Computed values

[PET-OMAD-S (machine-learned potential)] CdZn5S6 (space group P3m1): cell volume per atom = 20 Å³/atom
[revPBE] CaF2 (space group Fm-3m): softest optical mode frequency at q = 0 (negative if unstable) = 205.4 cm^-1, average electronic part of the relative permittivity = 2.221, long-wavelength index of refraction (isotropic average) = 1.490, birefringence Δn (n_e − n_o) = 0.000; vs measured: electronic permittivity 2.06, refractive index 1.44 (single crystal, at 430 nm); CaF2 (Fm-3m): size of the birefringence 0.0025 (evaporated film, from columnar microstructure, optic axis normal to film)
[r2SCAN meta-GGA] Ba4CoTaO8 (space group Cmmm): net spin moment = 0.0 μB/atom
[PET-OMat-S (machine-learned potential)] SnSi4C5 (space group I-4m2): C44 = 182.0 GPa
[PET-MAD-S 1.6 (machine-learned potential)] Ga4PAs2Sb (space group Pm) (remark: without LO-TO splitting): highest optical phonon frequency at Γ = 336 cm^-1
[PBE+U] LaPd2As2 (space group P4/mmm): mean density of states in a window of roughly ±0.2 eV centred on E_F = 0.385 states/eV per atom
[DFT (PBEsol)] Cs2HfF6 (space group P-3m1): cell volume per atom = 19 Å³/atom; vs measured: volume 19.65 Å³/atom (diffraction)
[DFT (PBEsol)] Mo6AlIn (space group Pm-3), with the lattice vectors of Nb6AlIn: mean density of states in a window of roughly ±0.2 eV centred on E_F = 0.650 states/eV per atom